Computed values

Formula	Symmetry	Case	Method	Remark	Result	measured
Ga2MgSeSTe2	P1, No. 1	-	r2SCAN meta-GGA	-	transverse sound velocity vt of the polycrystalline aggregate 2.057 km/s; ΘD (elastic) 223.8 K	-
Cd4SSe3	P3m1, No. 156	Ga dopant on a Cd site (site 3 of 8), 1 in 24	DFT (PBEsol)	-	energy of substitution 0.68 eV	-
Ru-Rh-Co-Al compound Ru2RhCoAl4	R3m, No. 160	(11-20)-oriented surface, 8.3 Å film	DFT (PBEsol)	-	average nearest-neighbour interatomic distance 2.503 Å; film thickness (nucleus to nucleus) 6.293 Å; minimum interatomic distance 2.451 Å	-
Co4Fe2MnTaAs4	Pm, No. 6	-	DFT (PBEsol)	-	heat of formation -0.29 eV per atom	-
pyrite-type palladium dinitride	Pa-3, No. 205	As dopant on a N site, 1 in 32	MACE-MPA-0 (machine-learned potential)	-	energy of substitution 0.08 eV	-
NpSeO5	P21/m	-	MACE-MPA-0+D3(BJ) (machine-learned potential)	-	heat of formation -2.02 eV per atom	-
zinc indium selenide (ZnIn2Se4)	P-42m, No. 111	-	HSE06 hybrid DFT	-	electron effective mass m* 0.15 m_e	-
Sc-Co-Ga compound Sc5Co4Ga	P4/mmm, No. 123	(110)-oriented surface, 8.8 Å film	DFT (PBEsol)	-	average nearest-neighbour interatomic distance 2.576 Å; film thickness (nucleus to nucleus) 6.909 Å; minimum interatomic distance 2.446 Å	-
SnSSe	C2/m, No. 12	2D form, 1 layer	HSEsol	-	calculated band gap Eg 1.58 eV	SnSSe (alloy, P-3m1): band gap = 1.59 eV (nanostructure, diffuse reflectance)
Ta4NbVN6	P-6	neutral V-on-Ta antisite (site 3 of 3), 36-atom cell	r2SCAN meta-GGA	-	N(E) within ~0.4 eV of EF 0.178 states/eV per atom	-
Ta-Mo-Fe compound Ta5Mo4Fe	P4/mmm, No. 123	-	r2SCAN meta-GGA	-	N(E) within ~0.4 eV of EF 0.674 states/eV per atom; spin polarization P close to the Fermi level 5.99 %; maximum local spin moment 1.775 Bohr magnetons	-
KCaBiI6	P312	(11-20) surface, 7.9 Å film	HSE06 hybrid DFT	-	calculated direct band gap 3.148 eV	-
Mn3WO6	R3	neutral O vacancy (site 2 of 2), 40-atom cell	r2SCAN meta-GGA	-	net μ_spin per cell 20 Bohr magnetons; maximum local spin moment 4.282 Bohr magnetons	-
Mg-Rh-Ag compound Mg6RhAg2	P-3m1, No. 164	(10-10)-oriented surface, 8.0 Å film	vdW-DF	doubtful: it includes the strain energy of another functional's geometry	surface energy γ 0.90 J m⁻²	-
CdMgSTe	P3m1, No. 156	Sb dopant on a Te site (site 1 of 3), 1 in 12	DFT-LDA	doubtful: the moment doesn't fit the electron count, so bands are partly filled on this k-mesh	calculated occupied-unoccupied gap 0.000 eV	-
double perovskite Cs2NaSbCl6	Fm-3m	neutral Na interstitial, 30-atom cell, from the pure elements	DFT-LDA	doubtful: it includes the strain energy of another functional's geometry	ΔEf -0.42 eV	-